DFT (r2SCAN) predicts that beta-trisilicon tetranitride has a lowest optical phonon frequency at Γ (imaginary shown as negative) of 185.0 1/cm, a directionally averaged lattice thermal conductivity κL at room temperature of 196.4 W/m·K, a lattice contribution to the thermal conductivity normal to the c axis at room temperature of 134.3 W/m·K, a phonon thermal conductivity along the c-axis at room temperature of 320.5 W/m·K and a mean κ_lat of the monoisotopic crystal at room temperature of 206.7 W/m·K. Experiment gives it a thermal conductivity of 29 W/(m K) (ceramic, hot-pressed sintered body), a thermal conductivity of 69 W/(m K) (in the basal plane, 300 K) and a thermal conductivity of 180 W/(m K) (along c, 300 K).
DFT (PBEsol) predicts that gamma''-NbNi3 [I4/mmm] (+1% uniaxial strain along [110]) has a lowest optical phonon frequency at Γ (imaginary shown as negative) of 183.4 1/cm.
PET-OMat-S (machine-learned potential) predicts that ordered LiCl0.75Br0.25 [Pm-3m, #221] (under biaxial strain of +2.4% in the (001) plane) has a lowest optical phonon frequency at Γ (imaginary shown as negative) of -44.72 1/cm.
HSE06+D3 gives Se2O [C2, #5] a lowest optical phonon frequency at Γ (imaginary shown as negative) of 109.0 1/cm.
DFT (LDA) gives NaK2I3 [I4/mmm, #139] a lowest optical phonon frequency at Γ (imaginary shown as negative) of 22.79 1/cm.
DFT (r2SCAN) gives ordered Si0.5Sn0.25Ge0.25 [Cc, #9] a lowest optical phonon frequency at Γ (imaginary shown as negative) of 79.44 1/cm.
DFT (PBEsol) gives Ge6SiC [R3m] (+1% uniaxial strain along [0001]) a lowest optical phonon frequency at Γ (imaginary shown as negative) of 54.45 1/cm.
DFT (r2SCAN) predicts that GeSiC [Imm2, #44] (+3% [100] uniaxial strain, lateral dimensions fixed) has a lowest optical phonon frequency at Γ (imaginary shown as negative) of 137.2 1/cm.
HSE12s gives ZrPb [Cmcm, #63] a lowest optical phonon frequency at Γ (imaginary shown as negative) of 18.71 1/cm.
BEEF-vdW gives SiBr2Cl [C2/m, #12] a lowest optical phonon frequency at Γ (imaginary shown as negative) of 17.19 1/cm.
DFT (LDA) predicts that CsCl-type RhIn [Pm-3m, #221] ((110) in-plane biaxial strain of +1.6%, no out-of-plane cell relaxation) has a lowest optical phonon frequency at Γ (imaginary shown as negative) of 160.7 1/cm.
r2SCAN+rVV10 predicts that HfVPtS6 [P3m1] has a lowest optical phonon frequency at Γ (imaginary shown as negative) of -158.2 1/cm.
PET-OMAD-S (machine-learned potential) gives CaAg2Cu4 [I4/mmm] a lowest optical phonon frequency at Γ (imaginary shown as negative) of 29.82 1/cm.
DFT (r2SCAN) predicts that AgNi2AlO4 [I-42m, #121] (under biaxial strain of +2.4% in the (110) plane) has a lowest optical phonon frequency at Γ (imaginary shown as negative) of 60.82 1/cm.
DFT (PBEsol) predicts that Co4PtNi [P6/mmm] has a lowest optical phonon frequency at Γ (imaginary shown as negative) of 54.32 1/cm.
DFT (PBEsol) gives Rh2CuSn [Fm-3m, #225] (with the lattice vectors of Rh2CuGe) a lowest optical phonon frequency at Γ (imaginary shown as negative) of 220.0 1/cm.